Calculated properties

- Bi2CuInSe5 (P3m1): PBE+D3(BJ) energy of formation -0.33 eV per atom
- Ni6Pt (C2/m), NM calculation: PW91 (remark: doubtful) density of states within about 0.4 eV of the Fermi level 1.996 states/eV per atom
- MgO2Zn (R-3m), (0001)-plane biaxial strain: +2%, cell clamped out of plane: rigid-ion Morse (force field) energy relative to the unstrained cell 9.446 meV/atom, mean in-plane stress, positive in tension 7.768 GPa
- vacancy-ordered double perovskite Cl6Cs2Pb: DFT-PBE energy of formation -1.38 eV per atom
- BrIMg (P3m1), +0.8% axial strain in the [11-20] direction: GLLB-SC calculated smallest direct gap 5.665 eV
- La2FeAlO6 (R-3), +3% biaxial strain in the (0001) plane: DFT-PBEsol (remark: doubtful) largest spin moment on one atom 0.893 μB, energy relative to the unstrained cell 20.65 meV/atom
- MoNbW (P3m1), (0001) plane strained biaxially by -1%: SCAN volume 16.1 Å³ per atom
- O6PbSnV2 (Fm-3m): PET-OMat-S (machine-learned potential) (remark: without LO-TO splitting) top optical phonon 705 cm⁻¹
- rocksalt ClCs: LAK volume 42.2 Å³ per atom [observed: volume 43.24 Å³/atom (diffraction)]
- HfO3Sr (Imma), -0.5% axial strain in the [100] direction: DFT-PBEsol (remark: without LO-TO splitting) top optical phonon 823 cm⁻¹
- Co4Cu2NiRu (P2/m): DFT-PBEsol calculated band gap 0.00 eV
- CHfNZr (Cm), (010) plane strained biaxially by +3%: CHGNet 0.3.0 (machine-learned potential) energy relative to the unstrained cell 20.97 meV/atom, mean in-plane stress, positive in tension 9.059 GPa
- O3-CoNaO2: PET-MAD-S 1.6 (machine-learned potential) volume 9.3 Å³ per atom
- Ba4Pb3CrO12 (P2/m): PBE+U net moment 0.10 μB per atom
- NbWO4 (I-4m2): SCAN (remark: doubtful: it includes the strain energy of another functional's geometry) energy of formation -2.23 eV per atom
- C, sheet, +2.4% biaxial strain in its plane: DFT-PBEsol lowest optical phonon at the zone centre (negative if imaginary) 875.4 cm⁻¹
- CaFCl (P63/mmc), -0.75% uniaxial strain along [1-100]: HSE06@PBE calculated smallest direct gap 7.173 eV
- Sb2W (Pnnm): DFT-PBEsol volume 22.6 Å³ per atom
- 2H-I2Pb (P-3m1), (0001)-plane biaxial strain: -3.6%, cell clamped out of plane: HSE06@PBE calculated smallest direct gap 2.686 eV [observed: unstrained I2Pb (P-3m1): band gap 2.55 eV (a direct gap, at about 4 K, from the exciton series)]
- Sn2GeSi (P3m1), at 4.5 GPa: DFT-PBE lattice constant a 4.220 Å, lattice constant c 6.961 Å, density 5.229 g/cm³, mean distance to the nearest neighbour 2.585 Å
- Ga2CS (R3m), +1% uniaxial strain along [0001]: DFT-PBEsol energy relative to the unstrained cell 0.573 meV/atom, uniaxial stress, positive in tension 1.352 GPa
- Ge5Si4Sn (R3m), -0.8% axial strain in the [0001] direction: PET-OMAD-S (machine-learned potential) volume 22.5 Å³ per atom
- Cd2SSe (P4/mmm), at 8 GPa: DFT (LDA) change in volume -7.506 %
- InGaP2 (P3m1), +4.5% biaxial strain in the (0001) plane: GFN1-xTB (tight binding) volume 25.7 Å³ per atom
- MoS4W (R3m), (0001)-plane biaxial strain: +3%, cell clamped out of plane: PET-OMat-S+D3(BJ) (machine-learned potential) energy relative to the unstrained cell 26.16 meV/atom, mean in-plane stress, positive in tension 7.585 GPa
- MoO9Se2 (Cmmm), at 9 GPa: DFT-PBEsol lattice constant a 6.735 Å, lattice constant b 12.12 Å, lattice constant c 3.621 Å, density 4.469 g/cm³, mean distance to the nearest neighbour 1.782 Å, shortest distance from Se to its first shell of neighbours 1.755 Å
- CoCu3 (Pmmm): DFT-PBE density of states within about 0.2 eV of the Fermi level 0.837 states/eV per atom, mean Fermi velocity 3.072 10⁵ m/s, spin polarisation near the Fermi level -62.26 %, largest spin moment on one atom 1.491 μB
- CuP3Sn4 (P-6m2), at 1 GPa: DFT-PBE density of states within about 0.2 eV of the Fermi level 0.454 states/eV per atom
- Ga3PSb2 (Imm2): PET-OMat-S (machine-learned potential) elastic Debye temperature 283.6 K
- N5Nb3Ti2 (C2/m), [100] axis strained by +2%, remaining dimensions unchanged: DFT-PBEsol calculated band gap 0.00 eV
- GeN4Si2 (Cc), (001) plane strained biaxially by -3%: MACE-MPA-0 (machine-learned potential) energy relative to the unstrained cell 29.15 meV/atom, mean in-plane stress, positive in tension -15.51 GPa
- SnGeTe4, sheet: DFT-PBEsol density of states within about 0.2 eV of the Fermi level 0.643 states/eV per atom